{"compound": "tungsten(VI) sulfide (WS3)", "space_group": "P4/ncc", "system": "2D sheet, 2 layers", "method": "PBE+D3(BJ)", "mean distance to the nearest neighbour [Å]": 2.207, "height between the outermost atoms [Å]": 11.12, "mean spacing of the layers [Å]": 5.619}
{"compound": "Bi2Sb2S3Te3", "system": "Vac_Te⁰ (site 1 of 3) in a sheet, 20-atom cell", "method": "optB88-vdW", "remark": "doubtful", "electron affinity [eV]": 5.57}
{"compound": "rubidium chloride (RbCl)", "space_group": "R-3m", "system": "Se_Cl, under +1% of biaxial strain in the (111) plane, 1 in 16", "method": "PBE+D3(BJ)", "net spin moment of the cell [μB]": 1, "largest spin moment on one atom [μB]": 0.916}
{"compound": "NbWS4", "space_group": "Cm", "system": "2D sheet, 2 layers", "method": "rev-vdW-DF2", "density of states within about 0.2 eV of the Fermi level [states/eV per atom]": 0.485}
{"compound": "MgAgAs-type ScAuSn", "method": "r2SCAN", "lattice constant a [Å]": 6.464, "lab value": "a = 6.422 Å (MgAgAs type, X-ray powder diffraction)"}
{"compound": "GeSi3", "space_group": "C2/m", "system": "(100) face, 12.6 Å film, hydrogen-capped", "method": "AM05", "electron affinity [eV]": 3.69}
{"compound": "Ge4Si3C", "space_group": "P3m1", "system": "(11-20) face, 9.5 Å film", "method": "PBE", "surface energy [J/m2]": 0.68}
{"compound": "Ga5AlP2As4", "space_group": "Pm", "method": "PBEsol", "formation energy [eV/atom]": -0.36}
{"compound": "Mo2S2SeTe", "space_group": "P3m1", "system": "Vac_Se⁰, 24-atom cell, from the pure elements", "method": "LDA", "remark": "doubtful: it includes the strain energy of another functional's geometry", "formation energy [eV]": 3.26}
{"compound": "vanadium oxymonochloride (VOCl)", "space_group": "Pmmn", "method": "PBE+D3(BJ)", "volume [Å³/atom]": 16.1, "lab value": "volume 16.44 Å³/atom (diffraction)"}
{"compound": "In3Ga3As5Sb", "space_group": "P3m1", "system": "Ge_As (site 1 of 5), 1 in 20", "method": "r2SCAN", "lattice constant a [Å]": 4.199, "lattice constant c [Å]": 20.93, "mean distance from the doped site to its 4 nearest neighbours [Å]": 2.499, "change in volume per atom [%]": -0.245}
{"compound": "rock-salt scandium(III) nitride", "space_group": "Fm-3m", "system": "(001) face, 8.9 Å film", "method": "r2SCAN", "remark": "doubtful: it includes the strain energy of another functional's geometry", "surface energy [J/m2]": 1.34}
{"compound": "IrCo", "space_group": "R-3m", "method": "SevenNet-l3i5 (machine-learned potential)", "remark": "not the ground state", "volume [Å³/atom]": 12.7}
{"compound": "PdNi", "space_group": "R-3m", "method": "PBEsol", "lattice constant a [Å]": 2.651, "lattice constant c [Å]": 12.51}
{"compound": "Ge4SnSiN8", "space_group": "R3m", "system": "Si_Ge⁰ (6-fold site), 28-atom cell", "method": "PBE0", "calculated widest gap near the Fermi level [eV]": 3.307, "calculated gap between filled and empty levels [eV]": 3.307}
{"compound": "spinel cadmium aluminum oxide", "method": "r2SCAN", "formation energy [eV/atom]": -2.74, "lab value": "formation enthalpy -1917 kJ/mol (298 K, Kubaschewski's thermochemical tables)"}
{"compound": "Sn2SiGeO8", "space_group": "Immm", "system": "F_O (next to 1 Ge, 1 Si and 1 Sn), 1 in 16", "method": "r2SCAN", "lattice constant a [Å]": 6.112, "lattice constant b [Å]": 6.369, "lattice constant c [Å]": 6.568, "change in volume per atom [%]": 3.540}
{"compound": "β-carborundum", "system": "(110) face, 12.4 Å film, hydrogen-capped", "method": "r2SCAN", "electron affinity [eV]": 3.07}
{"compound": "Al2In2Sb3N", "space_group": "Cmm2", "method": "PBE", "remark": "doubtful: the cell and its end members may not have kept one structure", "energy of mixing from In4Sb3N and Al4Sb3N in the P-43m structure [meV/atom]": -17.47}
{"compound": "TiO2", "system": "(100) film, about 9 Å thick", "method": "RPBE", "electron affinity [eV]": 5.19}
{"compound": "Na2CuO2", "space_group": "Immm", "system": "(010) face, 6.8 Å film", "method": "r2SCAN", "remark": "doubtful: it includes the strain energy of another functional's geometry", "surface energy [J/m2]": 0.74}
{"compound": "boron monophosphide (BP)", "space_group": "P3m1", "system": "C_P (site 1 of 2), 1 in 18", "method": "vdW-DF2", "remark": "doubtful: it includes the strain energy of another functional's geometry", "substitution energy [eV]": 1.08}
{"compound": "boron nitride (BN)", "space_group": "F-43m", "system": "(110) face, 9.0 Å film", "method": "PBE", "ionization potential [eV]": 6.66}
{"compound": "PdAuSn8", "space_group": "C2", "system": "Vac_Sn⁰ (site 1 of 2), 30-atom cell", "method": "r2SCAN", "density of states within about 0.4 eV of the Fermi level [states/eV per atom]": 0.412}
{"compound": "CuAl3", "space_group": "C2/m", "system": "Sn_Al (next to 8 Al and 4 Cu), 1 in 27", "method": "PBEsol", "lattice constant a [Å]": 9.138, "lattice constant b [Å]": 2.798, "lattice constant c [Å]": 4.798, "mean distance from the doped site to its 12 nearest neighbours [Å]": 2.892, "change in volume per atom [%]": 1.843}
{"compound": "MoSSe", "space_group": "P63mc", "system": "2D sheet, 3 layers", "method": "LDA", "remark": "doubtful", "electron affinity [eV]": 3.69}
{"compound": "In2GaAl2P5", "space_group": "Cm", "system": "neutral P vacancy (site 1 of 5), 30-atom cell", "method": "PBEsol", "remark": "doubtful: the moment doesn't fit the electron count, so bands are partly filled on this k-mesh", "net spin moment of the cell [μB]": 0.507, "largest spin moment on one atom [μB]": 0.056}
{"compound": "brezinaite (Cr3S4)", "space_group": "C2/m", "system": "(001) surface, 16.2 Å film", "method": "PBEsol", "magnetic moment [μB/atom]": 1.19}
{"compound": "CrNiTe2", "space_group": "Imm2", "system": "(010) face, 17.1 Å film", "method": "PBEsol", "density of states within about 0.2 eV of the Fermi level [states/eV per atom]": 0.704, "spin polarisation near the Fermi level [%]": 17.19, "largest spin moment on one atom [μB]": 4.026}
{"compound": "MnBi2Se2Te2", "space_group": "R-3m", "method": "CHGNet 0.3.0+D3(BJ) (machine-learned potential)", "volume [Å³/atom]": 27.6}
{"compound": "silver monochloride (AgCl)", "system": "slab model of the (110) surface, about 10 Å thick, with Cu for the outermost Ag", "method": "HSE06", "electron affinity [eV]": 4.70}
{"compound": "Zr8CN7", "space_group": "Fm-3m", "method": "WC", "remark": "doubtful: it includes the strain energy of another functional's geometry", "energy of mixing from ZrN and ZrC in the Fm-3m structure [meV/atom]": -12.71}